First-principles data

According to rev-vdW-DF2, L12 Zr₃Al has a heat of formation of -0.31 eV/atom.
According to r²SCAN+rVV10 on rescaled r²SCAN geometries, IrSi [Pnma] has a heat of formation of -0.74 eV/atom. In the lab, it shows a formation enthalpy of -128.8 kJ/mol (powder, high-temperature direct synthesis calorimetry).
According to rev-vdW-DF2, wurtzite cuprous hydride (remark: not checked against measurements) has a heat of formation of 0.14 eV/atom. Experimentally, it has a formation enthalpy of 21 kJ/mol (298 K, polymeric solid).
At the optB88-vdW//rev-vdW-DF2 level, TiZn₁₆ [Cmcm] (remark: not checked against measurements) shows a heat of formation of -0.05 eV/atom.
At the r²SCAN+rVV10//rev-vdW-DF2 level, VP2 [C2/m] (remark: not checked against measurements) shows a heat of formation (from solid V and black phosphorus) of -0.69 eV/atom.
According to r²SCAN+rVV10//rev-vdW-DF2, CuAl2-type dimolybdenum boride (remark: not checked against measurements) has a heat of formation of -0.34 eV/atom. When it is measured, the formation enthalpy is -0.369 eV/atom (tetragonal).
At the rev-vdW-DF2 level, V₈N [P4₂/mnm] (remark: not checked against measurements) shows a heat of formation of -0.37 eV/atom.
At the RPBE//rev-vdW-DF2 level, trizinc dinitride (Zn₃N₂) [Ia3̄] (remark: not checked against measurements) shows a heat of formation of 0.24 eV/atom. When it is measured, the formation enthalpy is -5.4 kcal/mol (298.15 K).